Calculated properties

* InSnSb (P3m1): r2SCAN plasma energy ħω_p 6.0 eV, ⟨v_F²⟩^(1/2) 1.08 ×10⁶ m/s, ħω_ln 8.0 meV, root-mean-square phonon energy ħω_2 weighted by electron–phonon coupling 9.8 meV, λ⟨ω²⟩ 63 meV², λ-weighted median phonon energy 8.8 meV
* monoclinic NbTe₂: PBEsol+SOC plasma energy ħω_p 2.1 eV, ⟨v_F²⟩^(1/2) 0.34 ×10⁶ m/s, ħω_ln 10 meV, root-mean-square phonon energy ħω_2 weighted by electron–phonon coupling 14 meV, λ⟨ω²⟩ 73 meV², λ-weighted median phonon energy 10 meV
* SrNiSn₃ (I4mm): r2SCAN plasma energy ħω_p 4.3 eV, ⟨v_F²⟩^(1/2) 0.69 ×10⁶ m/s, DOS at E_F summed over both spin channels 0.35 per eV per atom, λ_e-ph 0.33, transport EPC parameter 0.33, phonon energy at which the cumulative transport electron-phonon coupling reaches half its total 11 meV
* ZnTi₄N₃ (P6₃/mmc): r2SCAN plasma energy ħω_p 3.1 eV, ⟨v_F²⟩^(1/2) 0.28 ×10⁶ m/s, ħω_ln 17 meV, root-mean-square phonon energy ħω_2 weighted by electron–phonon coupling 31 meV, λ⟨ω²⟩ 710 meV², λ-weighted median phonon energy 21 meV
* Y₄Co₃Ga₁₆ (P4/mmm): r2SCAN plasma energy ħω_p along a 3.1 eV, plasma frequency ω_p along c 1.5 eV
* YPd₂Al (P6₃/mmc): r2SCAN plasma energy ħω_p 5.2 eV, ⟨v_F²⟩^(1/2) 0.57 ×10⁶ m/s, DOS at E_F summed over both spin channels 0.60 per eV per atom, λ_e-ph 0.38, transport EPC parameter 0.40, phonon energy at which the cumulative transport electron-phonon coupling reaches half its total 15 meV
* NiAs-type TiAs (P6₃/mmc): r2SCAN plasma energy ħω_p 3.5 eV, ⟨v_F²⟩^(1/2) 0.32 ×10⁶ m/s, DOS at E_F summed over both spin channels 0.82 per eV per atom, λ_e-ph 0.33, transport EPC parameter 0.38, phonon energy at which the cumulative transport electron-phonon coupling reaches half its total 22 meV
* CaLa₄Te₅ (I4/mmm): r2SCAN plasma energy ħω_p 3.9 eV, ⟨v_F²⟩^(1/2) 0.57 ×10⁶ m/s, DOS at E_F summed over both spin channels 0.61 per eV per atom, λ_e-ph 0.43, transport EPC parameter 0.52, phonon energy at which the cumulative transport electron-phonon coupling reaches half its total 8.8 meV
* LaAgSb₂ (P4/nmm): r2SCAN plasma energy ħω_p along a 5.5 eV, plasma frequency ω_p along c 0.94 eV [lab value: plasma energy 5.01 eV (single crystal, in the basal plane, 295 K, reflectivity)]
* Hf₆NiSb₂ (P6̄2m): r2SCAN plasma energy ħω_p 3.3 eV, ⟨v_F²⟩^(1/2) 0.39 ×10⁶ m/s, ħω_ln 13 meV, root-mean-square phonon energy ħω_2 weighted by electron–phonon coupling 15 meV, λ⟨ω²⟩ 81 meV², λ-weighted median phonon energy 12 meV
* Pt₅PbSi (P4/mmm): r2SCAN plasma energy ħω_p 2.9 eV, ⟨v_F²⟩^(1/2) 0.57 ×10⁶ m/s, ħω_ln 9.6 meV, root-mean-square phonon energy ħω_2 weighted by electron–phonon coupling 14 meV, λ⟨ω²⟩ 33 meV², λ-weighted median phonon energy 9.5 meV
* Sc₅GeS₅ (C2/m): r2SCAN plasma energy ħω_p 3.0 eV, ⟨v_F²⟩^(1/2) 0.56 ×10⁶ m/s, ħω_ln 27 meV, root-mean-square phonon energy ħω_2 weighted by electron–phonon coupling 29 meV, λ⟨ω²⟩ 150 meV², λ-weighted median phonon energy 30 meV
* ThOs₂Si₂ (I4/mmm): r2SCAN plasma energy ħω_p 4.3 eV, ⟨v_F²⟩^(1/2) 0.51 ×10⁶ m/s, ħω_ln 16 meV, root-mean-square phonon energy ħω_2 weighted by electron–phonon coupling 23 meV, λ⟨ω²⟩ 180 meV², λ-weighted median phonon energy 12 meV
* Y2Ga3Si (Pmm2): r2SCAN plasma energy ħω_p 4.1 eV, ⟨v_F²⟩^(1/2) 0.65 ×10⁶ m/s, DOS at E_F summed over both spin channels 0.30 per eV per atom, λ_e-ph 0.52, transport EPC parameter 0.52, phonon energy at which the cumulative transport electron-phonon coupling reaches half its total 10 meV
* Mg₄Rh₇As₆ (Im3̄m): r2SCAN plasma energy ħω_p 2.5 eV, ⟨v_F²⟩^(1/2) 0.34 ×10⁶ m/s, ħω_ln 18 meV, root-mean-square phonon energy ħω_2 weighted by electron–phonon coupling 20 meV, λ⟨ω²⟩ 130 meV², λ-weighted median phonon energy 18 meV
* ErIr₃B₂ (P6/mmm): r2SCAN plasma energy ħω_p 4.4 eV, ⟨v_F²⟩^(1/2) 0.57 ×10⁶ m/s, DOS at E_F summed over both spin channels 0.30 per eV per atom, λ_e-ph 1.08, transport EPC parameter 1.22, phonon energy at which the cumulative transport electron-phonon coupling reaches half its total 6.8 meV
* Sc2MgIr4In (P4/mmm): r2SCAN plasma energy ħω_p along a 5.3 eV, plasma frequency ω_p along c 5.3 eV
* Ba₂CuAu (Pmc2₁): r2SCAN plasma energy ħω_p 2.4 eV, ⟨v_F²⟩^(1/2) 0.33 ×10⁶ m/s, ħω_ln 6.8 meV, root-mean-square phonon energy ħω_2 weighted by electron–phonon coupling 8.1 meV, λ⟨ω²⟩ 23 meV², λ-weighted median phonon energy 7.2 meV
* Ca₂Pt₃ZnSi₄ (P4̄m2): r2SCAN plasma energy ħω_p along a 5.8 eV, plasma frequency ω_p along c 4.0 eV
* Cu₂AlS₃ (Imm2): r2SCAN plasma energy ħω_p along a 3.1 eV, plasma energy ħω_p in the b direction 2.1 eV, plasma frequency ω_p along c 2.3 eV
* ScTe (P63/mmc): r2SCAN plasma energy ħω_p 2.3 eV, ⟨v_F²⟩^(1/2) 0.27 ×10⁶ m/s, DOS at E_F summed over both spin channels 0.68 per eV per atom, λ_e-ph 0.38, transport EPC parameter 0.44, phonon energy at which the cumulative transport electron-phonon coupling reaches half its total 16 meV
* SrAuIn2Ge (I4mm): r2SCAN plasma energy ħω_p 4.4 eV, ⟨v_F²⟩^(1/2) 0.93 ×10⁶ m/s, ħω_ln 9.1 meV, root-mean-square phonon energy ħω_2 weighted by electron–phonon coupling 12 meV, λ⟨ω²⟩ 44 meV², λ-weighted median phonon energy 9.5 meV
* rock-salt LaTe (Fm-3m): r2SCAN plasma energy ħω_p 4.9 eV, ⟨v_F²⟩^(1/2) 0.66 ×10⁶ m/s, DOS at E_F summed over both spin channels 0.74 per eV per atom, λ_e-ph 0.48, transport EPC parameter 0.63, phonon energy at which the cumulative transport electron-phonon coupling reaches half its total 8.3 meV
* Sc₃PtZn₂ (P3̄m1): PBEsol+SOC plasma energy ħω_p 3.6 eV, ⟨v_F²⟩^(1/2) 0.34 ×10⁶ m/s, DOS at E_F summed over both spin channels 0.77 per eV per atom, λ_e-ph 0.56, transport EPC parameter 0.63, phonon energy at which the cumulative transport electron-phonon coupling reaches half its total 8.4 meV